First-principles data

With PET-OMAD-S (machine-learned potential), we obtain for BaSrHf2O6 (space group R3) a volume of 15 Å³/atom.
With DFT-PBEsol, we obtain for Ga4InN2As3 (space group R3m, No. 160) (at 1.5 GPa) a volume of 18 Å³/atom.
With PET-OMAD-S (machine-learned potential), we obtain for Al2In2AsP3 (space group P-4m2, No. 115) a volume of 23 Å³/atom.
With DFT-r2SCAN, we obtain for AgCu7 (space group Fm-3m, No. 225) a volume of 12 Å³/atom.
With revTPSS, we obtain for Zr2ZnIn (space group Cmmm) a volume of 20 Å³/atom.
Calculations on HgAg2Br2I2 (space group P1, No. 1) (+0.75% biaxial strain in the (010) plane) with PET-OMat-S (machine-learned potential) yield a volume of 37 Å³/atom.
With DFT-HSE06, we obtain for NiFeHfSi2 (space group I-4m2, No. 119) (-1.6% uniaxial strain along [001]) a volume of 13 Å³/atom.
With AM05, we obtain for CuLa3O6 (space group P2/m, No. 10) a volume of 15 Å³/atom.
Calculations on Ga2Ge2O7 (space group Fd-3m, No. 227) with DFT (LDA) yield a volume of 9 Å³/atom.
Calculations on In3BP2Sb2 (space group Pmm2) with PET-MAD-S 1.6 (machine-learned potential) yield a volume of 26 Å³/atom.
Calculations on AlGa7N4P4 (space group P3m1, No. 156) with r2SCAN-L yield a volume of 16 Å³/atom.
With HSE06+D3(BJ), we obtain for ZrTiSnS6 (space group P3m1) a volume of 20 Å³/atom.
With DFT-PBEsol, we obtain for Ba3PtO4 (space group I4/mmm) a volume of 18 Å³/atom.
Calculations on gamma-titanium aluminide (space group P4/mmm, No. 123) with optB88-vdW yield a volume of 16 Å³/atom.
Calculations on Al2Zn6MgLi3 (space group R3m, No. 160) with DFT-PBEsol yield a volume of 16 Å³/atom.
Calculations on ZnTlF3 (space group Pm-3m, No. 221) with DFT-PBEsol yield a volume of 14 Å³/atom.
With MACE-MPA-0 (machine-learned potential), we obtain for β-Zn2BaP2 a volume of 22 Å³/atom. In the lab, it shows a volume of 21.37 Å³/atom (diffraction).
Calculations on AgSr2Sb (space group R-3m, No. 166) with TPSSh yield a volume of 31 Å³/atom.
Calculations on Lu2SrSe4 (space group Fd-3m, No. 227) with SOGGA yield a volume of 30 Å³/atom.
Calculations on Hg2I4BrCl (space group P1, No. 1) with SCAN+rVV10 yield a volume of 37 Å³/atom.
Calculations on mercury oxide (space group P3221, No. 154) (+4.5% biaxial strain in the (11-20) plane) with rVV10 yield a volume of 18 Å³/atom. In experiments on unstrained HgO (Imm2), the volume is 16.13 Å³/atom (diffraction).
Calculations on tetragonal copper cadmium germanium selenide with DFT-r2SCAN yield a volume of 23 Å³/atom.
Calculations on GaAlAsSb (space group R3m) (-1% biaxial strain in the (0001) plane) with PET-OMat-S (machine-learned potential) yield a volume of 27 Å³/atom.
Calculations on Ba2CaWO6 (space group C2/m) with DFT (LDA) yield a volume of 14 Å³/atom. Measurements on Ba2CaWO6 (I4/m) find a volume of 14.81 Å³/atom (diffraction).